{"formula": "Sn2 W1", "sg": "P6222", "xc": "mBJ", "computed band gap [eV]": 0.2}
{"formula": "BaSnF4", "sg": "P4/nmm", "case": "sheet, 2 layers", "xc": "PBE+D3(BJ)", "computed band gap [eV]": 3.4}
{"formula": "Mg1 O2 Pb1", "sg": "P4mm", "case": "free-standing 2D crystal, 2 layers thick", "xc": "DFT (LDA)", "computed band gap [eV]": 2.3}
{"formula": "YAlO3", "sg": "R-3c", "case": "(11-20) surface, 5.3 Å film", "xc": "DFT-PBEsol", "computed band gap [eV]": 4.1}
{"formula": "Cd1 Cl4 Sn1", "sg": "C2/m", "case": "free-standing 2D crystal, 2 layers thick", "xc": "HSE06@PBE", "computed band gap [eV]": 3.8}
{"formula": "calcite CaCO3", "xc": "HSE06@PBE", "computed band gap [eV]": 7.2}
{"formula": "c-BP", "xc": "DFT-PBEsol", "computed band gap [eV]": 1.1, "experiment": "band gap 2.0 eV (300 K)"}
{"formula": "rutile SnO2", "sg": "P42/mnm", "case": "(100) surface, 4.8 Å film", "xc": "HSEsol", "computed band gap [eV]": 3.3, "experiment": "bulk SnO2 (rutile, P42/mnm): band gap 3.6 eV (single crystal)"}
{"formula": "InGaN2", "sg": "Pmc21", "xc": "DFT-PBE", "computed band gap [eV]": 0.4, "experiment": "In0.5Ga0.5N (alloy, wurtzite, P63mc): band gap 1.75 eV (film, 295 K, optical absorption)"}
{"formula": "Pb2 S1 Se2 Sn1", "sg": "P3m1", "case": "(11-20)-oriented surface, 6.5-Å-thick slab", "xc": "DFT-PBE", "computed band gap [eV]": 0.5}
{"formula": "Cl1 Cs4 F2 I1", "sg": "P4/m", "xc": "HSE06@PBE", "computed band gap [eV]": 4.2}
{"formula": "Al1 B1 N2", "sg": "P-4m2", "xc": "PBE0", "computed band gap [eV]": 5.1}
{"formula": "InGaMgO4", "sg": "R3m", "xc": "PBE0@PBE", "computed band gap [eV]": 4.4}
{"formula": "Al2 Ga1 O6 Sc1", "sg": "R3", "xc": "PW91", "computed band gap [eV]": 4.5}
{"formula": "Bi1 Sb1 Te3", "sg": "C2/m", "case": "free-standing 2D crystal, 2 layers thick", "xc": "HSE06@PBE", "computed band gap [eV]": 0.7}
{"formula": "Cd1 Te1", "case": "thin (10-10)-oriented layer, thickness ≈ 12 Å, Se substituted for the outermost Te", "xc": "HSE06@PBE", "computed band gap [eV]": 1.9}
{"formula": "Sc2AlGaO6", "sg": "Cm", "xc": "B3LYP", "computed band gap [eV]": 6.1}
{"formula": "Br1 Hf1 N1", "sg": "Pmmn", "xc": "HSE06@PBE", "computed band gap [eV]": 3.3}
{"formula": "Cd1 O7 V2 Zn1", "sg": "C2", "xc": "DFT-PBE", "computed band gap [eV]": 2.5}
{"formula": "Bi2 Mn1 Te4", "sg": "R-3m", "xc": "AM05", "remark": "not the ground state", "computed band gap [eV]": 0.2, "experiment": "band gap 0.17 eV (single crystal, 30 K, infrared interband onset)"}
{"formula": "F4 Ge1 Sn1", "sg": "C2221", "xc": "HSE06@PBE", "computed band gap [eV]": 4.5}
{"formula": "TiO2(B)", "sg": "C2/m", "case": "(001)-oriented surface, 6.3-Å-thick slab", "xc": "DFT (LDA)", "computed band gap [eV]": 2.4, "experiment": "bulk TiO2 (bronze, TiO2(B), C2/m): band gap 3.15 eV"}
{"formula": "As1 Nb1 P1 Ta1", "sg": "Imm2", "case": "(010)-oriented surface, 3.4-Å-thick slab", "xc": "DFT-PBEsol", "remark": "doubtful: the gap is so narrow that the bands may be crossed or inverted", "computed band gap [eV]": 0.1}
{"formula": "Ge2 Si1", "sg": "C2/c", "case": "(001)-oriented surface, H-terminated 12.9 Å slab", "xc": "HSE06@PBE", "computed band gap [eV]": 1.5}